crystal, space group, method, volume [Å³ per atom], experiment
α-quartz silica, #152, BKS (force field), 12.7, volume 12.57 Å³/atom (diffraction)